the RPA on a vacancy (on r²SCAN's orbitals, as a correction to PBEsol) gives a neutral O vacancy in IrO2 in P42/mnm an oxygen vacancy energy E$_{vac}$ with the random-phase approximation (RPA) correction of 3.45 eV.

DFT-HSE06 predicts that pyrochlore Y$_2$Ge$_2$O$_7$ in Fd$\bar{3}$m, cubic has a calculated VBM–CBM gap of 5.12 eV.

DFT-r2SCAN gives the (111) surface of CaTm2Te4 in P2/m a specific surface energy of 0.36 J m-2.

r²SCAN, from the Fermi surface predicts that YCo$_9$Si$_4$ in I4/mcm, tetragonal has a direction-averaged plasma frequency of 2.43 eV.

r²SCAN+rVV10 gives Ag2Bi4Te7 in R-3m a volume of 31.6 Å³ per atom.

DFT-r2SCAN gives Ca$_5$Sn$_2$As$_6$ (100) in Pbam, orthorhombic a specific surface energy of 0.52 J m-2.

DFT-r2SCAN gives Ag$_8$Zn$_3$Sc$_4$TiF$_{28}$ in Pm, monoclinic a volume of 14.2 Å³ per atom.

r²SCAN+rVV10 predicts that La$_4$SnTe$_3$ in Pm$\bar{3}$m, cubic has an average surface energy γ$_{avg}$ of the Wulff particle of 0.64 J m-2, a flatness of the equilibrium crystal habit of 1, a degree of elongation of the equilibrium particle shape of 1 and a formation energy of a 5 nm nanoparticle of -1.464 eV/atom.

DFT-PBEsol gives Zr$_5$NbC$_5$ in C2/m, monoclinic a bulk modulus K of 219 GPa.

DFT-r2SCAN predicts that Ta$_2$MoIr (110) in Fm$\bar{3}$m, cubic (remark: on (110), C next to Ta, H to Mo and Ta) has an adsorption energy ΔE$_{ads}$ of CH$_4$ dissociated into neighboring fragments, calculated with r2SCAN of -0.56 eV.

DFT-r2SCAN predicts that BiTi$_8$O$_7$ in Cmmm, orthorhombic (remark: the magnetic order is undecided) has a net magnetization of 0.06 μ_B/atom.

r²SCAN+rVV10 predicts that Ca4Sb2Te in I-42d has a volume of 30.1 Å³ per atom.

a learned potential, on slabs that it relaxed and DFT didn't predicts that alpha-NaVO$_3$ in C2/c, monoclinic has a Wulff-averaged surface energy from slabs optimized by a machine learning interatomic potential without DFT relaxation of 0.45 J m-2, a percentage area of the dominant form in the equilibrium habit, from slabs optimised with a machine-learned interatomic potential and not DFT of 53 %, a Wulff shape flatness (MLIP-relaxed slabs, no DFT relaxation) of 1.01, a Wulff shape elongation (MLIP-relaxed slabs, no DFT relaxation) of 1.5 and an ECS sphericity from MLFF-relaxed slabs without DFT relaxation of 0.88.

DFT-HSE06 gives CuGe$_2$As$_3$ in Cc, monoclinic a calculated VBM–CBM gap of 0.10 eV.

DFT-HSE06 gives Ba$_2$MgB$_6$O$_{12}$ in R$\bar{3}$, rhombohedral a volume of 11.6 Å³ per atom. Experimentally, it has a volume of 11.57 Å³/atom (293 K, diffraction).

DFT-r2SCAN predicts that L12 TiIr3 in Pm-3m has a volumetric mass density of 18.17 g/cm³, a signed distance to the hull of all other phases (positive above) of -106 meV atom⁻¹, an E$_{coh}$ of 7.27 eV/atom and a density of states at the Fermi level of 0.67 per eV per atom.

DFT-r2SCAN gives LaCu$_5$Si$_3$ in Cmcm, orthorhombic a shear modulus of elasticity of 58 GPa and a Young's modulus of 150 GPa.

DFT-r2SCAN predicts that an interstitial F atom (F$_{\mathrm{i}}$) in Ti$_2$WPd in P4/mmm, tetragonal has a F binding energy (one added atom) of 1.86 eV, a relaxation volume Ω$_{rel}$ of an interstitial fluorine atom of 14.3 Å3 and a F-induced change in net cell magnetic moment (one atom added) of 0.00 Bohr magnetons.

DFT-r2SCAN gives the (110) surface of BiInO3 in Pna21 (atoms: as cut, against: GaAs) a semilocal ionisation potential IP = E$_{vac}$ − E$_V$ of 5.22 eV, an electron affinity χ from a semilocal functional of 1.76 eV, a semilocal CBO vs. GaAs of 2.39 eV, a hole barrier height Φ$_h$ from GaAs (semilocal DFT) of 0.11 eV and a limiting barrier height for carriers from GaAs without a hybrid functional of 0.11 eV.

DFT-r2SCAN gives tetragonal BaGd$_2$Mn$_2$O$_7$ in P4$_2$/mnm, tetragonal a formation energy of -2.98 eV/atom.

DFT-r2SCAN gives Pd15TiSe32 in P1 (remark: the magnetic order is undecided) a maximum local moment m$_{max}$ of 0.67 Bohr magnetons, a magnetisation μ$_{0M}$ of 0.02 T, an absolute value of the spin polarization at E$_F$ of 37 % and a lowest energy among non-FM spin configurations, referenced to FM of 0.0 meV per magnetic atom.

DFT-r2SCAN predicts that Ho$_2$Ni$_2$In in P4/mbm, tetragonal (remark: 4f moments left out) has a net magnetization of 0.00 μ_B/atom.

DFT-r2SCAN gives La5Si4 in P41212 a bulk modulus K of 59 GPa.

r²SCAN+rVV10 gives chalcopyrite AgAlSe$_2$ in I$\bar{4}$2d, tetragonal a net magnetization of 0.00 μ_B/atom.

DFT-r2SCAN predicts that 1T-ZrTe$_2$ in P$\bar{3}$m1, trigonal has a bulk modulus K of 20 GPa.

DFT-r2SCAN gives NaSr$_6$Nb(BO$_3$)$_6$ in R$\bar{3}$, rhombohedral a shear modulus of elasticity of 40 GPa and a Young's modulus of 99 GPa.

the study of a defect in HSE06 (with r²SCAN+rVV10's lattice and size correction) predicts that interstitial Hg in MgCd2Se2S in Cmc21 has a depth of the defect donor level from the conduction band edge (HSE06 hybrid functional) of 1.07 eV and an ionisation energy of the defect's deepest level with respect to the nearer band edge (HSE06) of 1.17 eV.

RPBE gives GaAs (110) a RPBE-calculated carbon adsorption energy ΔE_C* of 4.26 eV.

DFT-r2SCAN predicts that the (101) surface of LuCoGa in Pnma (remark: on (101), N next to Lu, H to Co and Lu) has a r2SCAN NH$_3$* dissociation barrier of 0.76 eV and a r²SCAN transition state energy for dissociative chemisorption of NH$_3$ of -0.36 eV.

r²SCANh gives CuInSiTe$_4$ in I$\bar{4}$, tetragonal a volume of 31.6 Å³ per atom.

DFT-r2SCAN gives ZrSi2-type LuGe$_2$ a net magnetization of 0.00 μ_B/atom.

r²SCAN+rVV10 gives PdZrF$_6$ in R$\bar{3}$, rhombohedral a volumetric mass density of 4.54 g/cm³, a signed distance to the hull of all other phases (positive above) of 63 meV atom⁻¹ and an E$_{coh}$ of 5.00 eV/atom.